Calculated properties

formula & symmetry & case & method & remark & result & experimental value \\
\hline
orthorhombic MoWN & Pmmn, #59 & - & SevenNet-0 (machine-learned potential) & - & Γ-point frequency of the computational cell's topmost phonon branch 527.7 1/cm; alloy formation enthalpy from the Pmmn parent compounds Mo2N and W2N 8.075 meV/atom & - \\
orthorhombic Al3P2As & Imm2, #44 & - & GGA-PBEsol & - & harmonic mean of the directional hole effective masses 0.352 m0; Hill shear modulus 43.60 GPa; E_VRH 111.1 GPa; isotropic Poisson ratio (VRH) 0.274; empirically predicted hardness HV 6.583 GPa & - \\
tetragonal YScSe2 & P4/mmm, #123 & - & PET-OMat-S (machine-learned potential) & - & bulk elastic modulus 74 GPa & - \\
2H-WSe2 & - & - & HSE12 & - & calculated smallest direct gap 2.088 eV & smallest direct gap = 1.73 eV (2H) \\
monoclinic ZnCdAl2As2O2 & P21, #4 & - & BLYP & doubtful: it includes the strain energy of another functional's geometry & alloy formation enthalpy from the Pca21 parent compounds ZnAlAsO and CdAlAsO -0.226 meV/atom & - \\
orthorhombic CH3Cl & Cmc21, #36 & at 6 GPa & optB88-vdW & without LO-TO splitting & ω_max(Γ) 3106 1/cm & - \\
ZnN & F-43m & - & LDA (VWN) & - & calculated energy band gap 0.0 eV & - \\
orthorhombic KLiCu2Br4 & I222, #23 & - & r²SCAN & - & E_form -1.2 eV per atom & - \\
monoclinic Ca4Au2AsP & P2/m, #10 & - & r2SCAN+D3(BJ)-ATM & - & calculated smallest direct gap 0.239 eV & - \\
orthorhombic AgCuZn2 & Pmmn, #59 & - & r²SCAN & - & EPC constant λ 0.410; electron MFP at 300 K 13.61 nm & - \\
rhombohedral NaLuS2 & R-3m, #166 & +3% (0001) biaxial strain & DD-RSH-CAM & - & calculated energy band gap 4.2 eV & - \\
orthorhombic Al3B2As5 & Imm2, #44 & - & MS0 & - & E_form -0.3 eV per atom & - \\
Ti3S5Se & Cm & - & rev-vdW-DF2 & - & density of electronic states g(E) within roughly 0.2 eV on either side of the Fermi level 0.172 states/eV per atom & - \\
orthorhombic NiGe & Pmmn, #59 & - & BEEF-vdW & - & density of electronic states g(E) within roughly 0.2 eV on either side of the Fermi level 0.373 states/eV per atom; Fermi-surface average of vF 4.801 10⁵ m/s; directionally averaged bare plasma frequency 4.678 eV; ρ0λ averaged over transport directions 13.29 10⁻¹⁶ Ω m² & - \\
hexagonal CaAuSi & P-6m2, #187 & - & HSEsol & doubtful: it relaxed to a cell whose proportions differ from the given one's by over 8% & calculated energy band gap 0.0 eV & - \\
cubic Ca3AlO & Pm-3m, #221 & - & GGA-PBEsol & - & density of electronic states g(E) within roughly 0.2 eV on either side of the Fermi level 0.732 states/eV per atom; directionally averaged bare plasma frequency 3.474 eV; ρ0λ averaged over transport directions 15.55 10⁻¹⁶ Ω m² & - \\
cubic CuBC4N4 & P-43m, #215 & -2.4% (001) biaxial strain & GGA-PBEsol & - & lowest optical phonon frequency at Γ (imaginary shown as negative) 84.83 1/cm; direction-averaged optical dielectric constant 3.287; directionally averaged long-wavelength refractive index 1.813; birefringence (ne − no) 0.050 & - \\
cubic Ba2AuCu & Fm-3m, #225 & - & GGA-PBEsol & - & density of electronic states g(E) within roughly 0.2 eV on either side of the Fermi level 0.909 states/eV per atom; Hill shear modulus 14.81 GPa; E_VRH 38.78 GPa; elastic stiffness coefficient c11 53.95 GPa; elastic stiffness coefficient c12 23.78 GPa; elastic stiffness coefficient c44 14.64 GPa & - \\
tetragonal RbSrBi & P4/nmm, #129 & - & HSE & - & calculated energy band gap 1.2 eV & - \\
monoclinic PtSBr2 & P21/m, #11 & -1% (100) biaxial strain & rVV10 & without LO-TO splitting & ω_max(Γ) 365 1/cm & - \\
orthorhombic GeCl2 & P212121, #19 & - & rVV10 & - & lowest optical phonon frequency at Γ (imaginary shown as negative) 46.21 1/cm & - \\
cubic Nb6ReAl & Pm-3, #200 & - & PET-MAD-S 1.6 (machine-learned potential) & - & Hill shear modulus 38.48 GPa; E_VRH 106.2 GPa; elastic stiffness coefficient c11 208.9 GPa; elastic stiffness coefficient c12 117.2 GPa; elastic stiffness coefficient c44 34.21 GPa; isotropic Poisson ratio (VRH) 0.380 & - \\
cubic MgHfCoGa & F-43m, #216 & at the lattice parameters of MgHfRhGa & PBEsol+SOC & - & density of electronic states g(E) within roughly 0.2 eV on either side of the Fermi level 0.613 states/eV per atom; maximum spin magnetic moment on a single atom 0.579 Bohr magnetons; largest magnitude of the atomic orbital moment μL 0.049 Bohr magnetons & - \\
GeSi5 & Imm2 & -1.5% uniaxial strain along [010] & r²SCAN & - & total energy per atom referenced to zero strain 2.524 meV/atom; uniaxial tensile stress (negative in compression) -2.613 GPa & - \\
monoclinic BaNb2O6 & C2/m, #12 & - & r2SCAN+D3(BJ) & - & volume 16 Å³/atom & BaNb2O6 (P21/c): volume = 13.86 Å³/atom (diffraction) \\
trigonal GeGaSbS & P3m1, #156 & - & r2SCAN+D3(BJ) & - & Γ-point frequency of the computational cell's topmost phonon branch 303.7 1/cm & - \\
ilmenite-type LiNbO3 & R-3, #148 & +2% (11-20) biaxial strain & M06-SX & - & calculated energy band gap 6.2 eV & unstrained LiNbO3 (R3c): optical gap = 3.85 eV (single crystal, congruent composition, absorption edge at 322 nm) \\
Pb3Zn2STe4 & Cm & - & HSE & - & CBM effective mass 0.38 m0 & - \\
tetragonal InHCl & I4/mmm, #139 & at 2 GPa & GGA-PBEsol & doubtful: two programs disagree under PBEsol; without LO-TO splitting & ω_max(Γ) 4043 1/cm & - \\
tetragonal Ni2AuGa & P4/mmm, #123 & - & HSE & - & density of electronic states g(E) within roughly 0.2 eV on either side of the Fermi level 0.175 states/eV per atom; Fermi-surface average of vF 4.615 10⁵ m/s & - \\
monoclinic Li2ZnSnSe2Te2 & C2, #5 & - & r²SCAN & - & lowest optical phonon frequency at Γ (imaginary shown as negative) 57.94 1/cm & - \\
rhombohedral Cd3In2O6 & R3m, #160 & - & SevenNet-l3i5 (machine-learned potential) & - & volume 16 Å³/atom & - \\